DFT results

Pb2SeTe [Pmm2], +0.8% strain applied along the [010] axis; r²SCAN; ΔE vs. the undeformed cell: 0.690 meV/atom; stress along the uniaxial loading direction (positive for tension): 0.830 GPa
KClF6 [R-3]; MGGAC; calculated Eg (direct): 3.691 eV
LaZnIn2 [C2/m]; SOGGA; average volume per atom: 24.0 Å^3/atom
ZnSiN2 [R-3m], +0.5% strain applied along the [0001] axis; PBEsol; calculated Eg (direct): 2.805 eV
MnZnS2 [P-4m2]; r2SCAN+SOC; magnetic moment per atom: 0.00 μB per atom
Hf3NbN4 [I4/mmm]; PET-OMAD-S (machine-learned potential); polycrystalline shear modulus in the Voigt-Reuss-Hill approximation: 139.1 GPa; Hill-averaged Young's modulus: 353.2 GPa; c11: 568.7 GPa; c12: 104.3 GPa; c13: 90.00 GPa; c33: 590.5 GPa
Sr2Au3Sn [R-3m]; HSE06; heat of formation: -0.58 eV atom⁻¹
Ca4Po3Te [Pm-3m], (001)-plane biaxial strain: +3.6%, cell clamped out of plane; DD-r2SCANH; calculated band gap: 2.79 eV
Pd3Ag [Pm-3m], -2.25% biaxial strain in the (001) plane, other dimensions held; MN12-SX; calculated band gap: 0.00 eV
MoCo8 [I4/mmm]; PET-OMat-S (machine-learned potential); B0: 177 GPa
MnC2N2SeS [Cm]; rVV10 (remark: not the ground state); average volume per atom: 18.7 Å^3/atom
B20 MnSi, (001)-plane biaxial strain: +2.25%, cell clamped out of plane; v2-sregTM; magnetic moment per atom: 0.94 μB per atom; vs experiment: unstrained MnSi (cubic B20, P213): saturation moment per atom 0.2 μB (single crystal, SQUID magnetometry)